formula, space group, system, functional, remark, work function [eV], observed
Ta-Mo compound Ta₂Mo, Fmmm, "(001) face, thickness t = 20.4 Å", PW91, -, 4.7, -
CsCrS₂ (cesium chromium sulfide), R3̄m, "(112̄0) face, thickness t = 5.5 Å", PBEsol, -, 2.7, -
PdSb2, Pa-3, "(001) surface, 6.5 Å film", PBE, -, 4.5, -
NbAs2, C2/m, "(100) surface, 4.1 Å film", LDA, -, 5.3, -
ReWS₄ (rhenium tungsten sulfide), Pm, "freestanding sheet, 2-layer", LDA, -, 4.5, -
Co3NiCu2, C2/m, "(100) surface, 8.3 Å film", PBE, -, 5.0, -
(112̄0) calcium magnesium silicide surface, P6̄m2, thickness t = 9.1 Å, vdW-DF-C09, -, 3.3, -
WMo₂Si₆ (tungsten molybdenum silicide), C222, "(001) face, thickness t = 6.6 Å", WC, -, 4.6, -
VWN2, Imm2, "(100) surface, 5.6 Å film", r2SCAN+SOC, -, 4.6, -
ZrTiSe₄ (zirconium titanium selenide), P2/m, "freestanding sheet, 2-layer", PBE+D3(BJ), -, 5.4, -
hexagonal graphite (carbon), -, "freestanding sheet, 3-layer", rev-vdW-DF2, doubtful, 4.5, "C (P63/mmc): work function = 4.8 eV (film, 7 layers, Kelvin probe force microscopy in ultra-high vacuum)"
HfSnS2Se2, -, "Sb substituting for Sn in a sheet, 25% Sb", r2SCAN, -, 5.9, -
TaNbP2, Imm2, "(010) surface, 10.0 Å film", LDA, -, 4.7, -
HfWO₄ (hafnium tungsten oxide), Cmmm, "(010) face, thickness t = 6.9 Å", PBE, -, 3.7, -
(111) copper surface, -, thickness t = 12.6 Å, PBE, -, 4.8, "work function = 4.94 eV (single crystal, (111) face, clean surface)"
(100) orthorhombic nickel monogermanide surface, Pnma, thickness t = 5.3 Å, r2SCAN, -, 4.6, -